Calculated properties

1. ordered In0.8Al0.2As0.4Sb0.6 (Cm): PBEsol (remark: doubtful) Debye characteristic temperature from elastic data 223.1 K
2. ordered LiTa0.5Nb0.5O3 (R3), Nb_Ta^{×} defect, 40-atom cell: PBE0@PBE calculated largest energy gap near the Fermi level 6.165 eV, calculated E_gap (HOMO-LUMO) 6.165 eV
3. half-Heusler ScPdSb (F-43m): BLYP calculated band gap E_g 0.34 eV [experiment: band gap = 0.23 eV]
4. tantalum diselenide (P6_3/mmc): rVV10 (remark: doubtful: it includes the strain energy of another functional's geometry) enthalpy of formation -0.69 eV atom⁻¹
5. Ni3AuIn2 (I4mm), (100) face, 5.8 Å film: PBEsol mean nearest-neighbour (NN) spacing 2.484 angstrom, vertical distance between the film's topmost and bottommost nuclei 4.263 angstrom, shortest interatomic distance d_min 2.350 angstrom
6. anti-CdCl2-type cesium monoxide, (11-20) face, 6.2 Å film: r2SCAN E_vac − E_VBM 2.31 eV
7. InAl2P3 (P3m1), Sn substituting for In, under -2.4% of biaxial strain in the (0001) plane ({111} on the underlying cubic axes), 1 in 4: PBEsol a 3.866 angstrom, c 9.903 angstrom, ⟨d⟩ from the doped site to its 4 NNs 2.505 angstrom, relative change in mean atomic volume 0.486 %
8. ZrTaC2 (R-3m), Zr_Ta^{×} defect, 28-atom cell: PBEsol N(E) within ~0.4 eV of E_F 0.268 states/eV per atom